DFT results

| Compound | Space group | System | Functional | Remark | Result | observed |
|---|---|---|---|---|---|---|
| K2BC3N3 | Fdd2 | P substituting for N (5-fold site), 1 in 12 | HSE06 hybrid DFT | - | a 10.53 Å; lattice parameter b 13.95 Å; length of lattice vector c 9.358 Å; mean distance between the dopant and the closest atom 1.586 Å; volumetric strain based on volume per atom 4.226 % | - |
| CdSnCl6 | #148 | - | DFT (PBEsol) | - | B0 27 GPa | - |
| NbWSnS6 | #8 | two-dimensional (2D) nanosheet, 1 layer | r2SCAN+D3(BJ) | - | electron work function 5.87 eV | - |
| CoPd2 | #139 | (0 0 1) slab, 22.2 Å film | HSE06 hybrid DFT | - | theoretical bandgap energy 0.00 eV | - |
| MgPtPd4 | #65 | (1 0 0) slab, 5.9 Å film | mBEEF | - | density of electronic states g(E) within roughly 0.2 eV on either side of the Fermi level 1.077 states/eV per atom | - |
| Hf2ZrS4Se2 | #8 | two-dimensional (2D) nanosheet, 2 layers | PET-OMat-S+D3(BJ) (machine-learned potential) | - | energy of cleavage 0.43 J/m^2 | - |
| MgLaPt | #129 | (1 0 0) slab, 4.2 Å film | r2SCAN meta-GGA | - | electron work function 2.35 eV | - |
| AlBAs2 | #160 | neutral As-on-Al antisite defect (site 2 of 2), 72-atom cell, from the pure elements | r2SCAN meta-GGA | - | formation enthalpy 2.33 eV | - |
| TiRu6Al5 | #65 | (0 1 0) slab, 12.7 Å film | r2SCAN meta-GGA | - | electron work function 4.72 eV | - |
| K2NaI3 | #71 | (1 0 0) slab, 4.8 Å film | SCAN+rVV10 | - | electron affinity (EA) 1.61 eV | - |
| RhGeO4 | Cmmm | (010) surface, 12.6 Å film | r2SCAN meta-GGA | - | density of electronic states g(E) within roughly 0.2 eV on either side of the Fermi level 0.490 states/eV per atom | - |
| ordered In0.75Ga0.25P | #24 | neutral P vacancy (next to 2 Ga and 2 In), 32-atom cell | r2SCAN meta-GGA | - | theoretical widest DOS gap near the Fermi level EF 0.397 eV; theoretical E_LUMO − E_HOMO 0.000 eV | In0.75Ga0.25P (P63mc): band gap = 1.6 eV (nanostructure, 10 K, photoluminescence assigned to band-to-band emission) |
| InBi4Se7 | #164 | neutral Se vacancy (site 3 of 4), 36-atom cell | rVV10 | - | density of electronic states g(E) within roughly 0.4 eV on either side of the Fermi level 0.299 states/eV per atom | - |
| Co4PdNi | #187 | (11-20) slab, 7.6 Å film | DFT (PBEsol) | - | density of electronic states g(E) within roughly 0.2 eV on either side of the Fermi level 1.070 states/eV per atom; spin polarization near EF -74.36 %; maximum spin magnetic moment on a single atom 1.967 μB | - |
| MgTiAu4 | P4/mmm | (110) surface, 4.8 Å film | HSE06 hybrid DFT | - | density of electronic states g(E) within roughly 0.2 eV on either side of the Fermi level 0.688 states/eV per atom | - |
| SrAu6Ga4 | #187 | neutral Ga vacancy (8-fold site), 33-atom cell | DFT (PBEsol) | - | density of electronic states g(E) within roughly 0.4 eV on either side of the Fermi level 0.358 states/eV per atom | - |
| LiGaS2 | I-42d | - | HSE06 hybrid DFT | - | theoretical bandgap energy 4.25 eV | LiGaS2 (Pna21): band gap = 4.15 eV |
| La3Pd2Sn4 | #12 | - | PET-OMat-S (machine-learned potential) | - | lowest zone-center optical phonon frequency (negative if imaginary) 33.10 1/cm | - |
| LaCe3Pt16In4 | #215 | - | MACE-MPA-0 (machine-learned potential) | - | shear sound speed (polycrystalline) 1.907 km s⁻¹; Debye temperature ΘD from the average sound velocity 239.1 K | - |
| Ba2SrCl6 | #71 | (1 1 0) slab, 8.2 Å film | optB86b-vdW | doubtful: it includes the strain energy of another functional's geometry | γ_surf 0.31 J/m^2 | - |
| RhIn2 | #140 | (1 0 1) slab, 4.3 Å film | MACE-MPA-0 (machine-learned potential) | doubtful: the cells may differ in a second way, such as a distortion that only some of them made, so their differences needn't come from the stated change | γ_surf 0.79 J/m^2 | - |
| MgPd14In | #123 | - | MS-PBEl | - | density of electronic states g(E) within roughly 0.4 eV on either side of the Fermi level 1.171 states/eV per atom | - |
| BaMnCoP2 | #119 | (1 0 0) slab, 5.7 Å film | DFT (PBEsol) | - | net spin moment 0.51 μ_B/atom | - |
| Pd6SnBi2 | #8 | As at the Sn position, 1 in 4 | r2SCAN+D3(BJ) | - | density of electronic states g(E) within roughly 0.4 eV on either side of the Fermi level 0.357 states/eV per atom | - |